Calculated properties

Sm₃O₄F (space group R3̄m, no. 166) by r2SCAN -> mean atomic volume 14.5 Å^3/atom
CuAsS2 (space group Pnma) by r2SCAN -> mean atomic volume 19.5 Å^3/atom
Cu2TiTe3 (space group C222) by r2SCAN+rVV10 -> mean atomic volume 25.9 Å^3/atom; vs experiment: Cu2TiTe3 (C2/m): volume 23.34 Å³/atom (diffraction)
Nb₂ReB₂ (space group P4/mbm, no. 127) by PBEsol -> mean atomic volume 11.8 Å^3/atom
VOF₄ (space group P2₁/m, no. 11) by r2SCAN -> mean atomic volume 14.3 Å^3/atom
NaLi4F5 (space group R-3m) by r2SCAN -> mean atomic volume 8.8 Å^3/atom
Ga₂VO₄ (space group Imma, no. 74) by r2SCAN -> mean atomic volume 10.4 Å^3/atom
BaAg₂ (space group P6/mmm, no. 191) by r2SCAN -> mean atomic volume 29.8 Å^3/atom; vs experiment: BaAg2 (Imma): volume 27.99 Å³/atom (293 K, diffraction)
Pr₂NiSn₄ (space group Pnma, no. 62) by r2SCAN -> mean atomic volume 25.3 Å^3/atom
KTcO₃ (space group Pm3̄m, no. 221) by r2SCAN+rVV10 -> mean atomic volume 11.6 Å^3/atom
Ba₄Pt (space group R3̄m, no. 166) by r2SCAN+rVV10 -> mean atomic volume 52.9 Å^3/atom
zinc blende indium(III) phosphide by r2SCANh -> mean atomic volume 25.6 Å^3/atom; vs experiment: volume 25.27 Å³/atom (diffraction)